Calculated properties

| Compound | Space group | Case | Theory | Remark | Bulk modulus [GPa] | lab value |
|---|---|---|---|---|---|---|
| Ni₂Pd₃Fe | Cmmm, orthorhombic | - | r2SCAN | - | 191 | - |
| Y3NbO7 | Cmcm | - | MACE-MPA-0 (machine-learned potential) | - | 136 | - |
| PbCoC2O6 | R-3m | - | SevenNet-l3i5 (machine-learned potential) | - | 83 | - |
| Ga₆Ni₂Co₃Rh | I4/mmm, tetragonal | in the RhCo₃Ni₂Al₆ lattice | MACE-MPA-0 (machine-learned potential) | - | 202 | - |
| MnCuSrGe₂ | C2, monoclinic | - | PET-OMat-S (machine-learned potential) | not the ground state | 57 | - |
| RuPd₃Te₆ | Cm, monoclinic | - | MACE-MPA-0 (machine-learned potential) | - | 41 | - |
| SbPS₂Se₂ | P1, triclinic | - | PBEsol | - | 17 | - |
| LuBiO4 | P2/c | - | SevenNet-l3i5 (machine-learned potential) | doubtful | 130 | - |
| TiAg2Al5 | I4/mmm | - | HSE06 | - | 99 | - |
| InAs | P6₃mc, hexagonal | in the InSb lattice | PET-OMat-S+D3(BJ) (machine-learned potential) | - | 17 | unstrained InAs (F-43m): bulk modulus 57.2 GPa |
| Ga₃B₃As₄P₂ | P3m1, trigonal | - | SevenNet-l3i5 (machine-learned potential) | - | 83 | - |
| CuMo₂Nb₃ | Cmmm, orthorhombic | - | MACE-MPA-0 (machine-learned potential) | - | 187 | - |
| Ag₅Ti₂ | R3̄m, rhombohedral | - | EAM (force field) | - | 99 | - |
| TaZrScO₆ | P3̄1c, trigonal | - | PBEsol | - | 176 | - |
| Zr₃AgC₂ | P6₃/mmc, hexagonal | - | PET-OMat-S (machine-learned potential) | - | 130 | - |
| portlandite (CaH₂O₂) | - | - | rVV10 | - | 41 | bulk modulus 32.4 GPa (trigonal portlandite (brucite group), single crystal, Brillouin spectroscopy) |
| RuGe2 | P4/mmm | on the lattice of RuSi2 | MACE-MPA-0 (machine-learned potential) | - | 312 | - |
| HgAu₂SiS₃Se | Cm, monoclinic | in the Ag₂HgSiS₃Se lattice | PBEsol | - | 35 | - |
| AuBa₂O₂Br | R3̄m, rhombohedral | - | PBEsol | - | 45 | - |
| ZnIr₇ | Fm3̄m, cubic | - | GFN1-xTB (tight binding) | - | 193 | - |
| La2S2HF | P-6m2 | - | HSE06 | - | 88 | - |
| RhRuHf₆ | I4/mmm, tetragonal | - | PET-OMat-S (machine-learned potential) | - | 131 | - |
| CaCrRh2 | P4/mmm | - | PET-OMat-S (machine-learned potential) | - | 115 | - |
| CdCu₄Zr | F4̄3m, cubic | - | r2SCAN | - | 142 | - |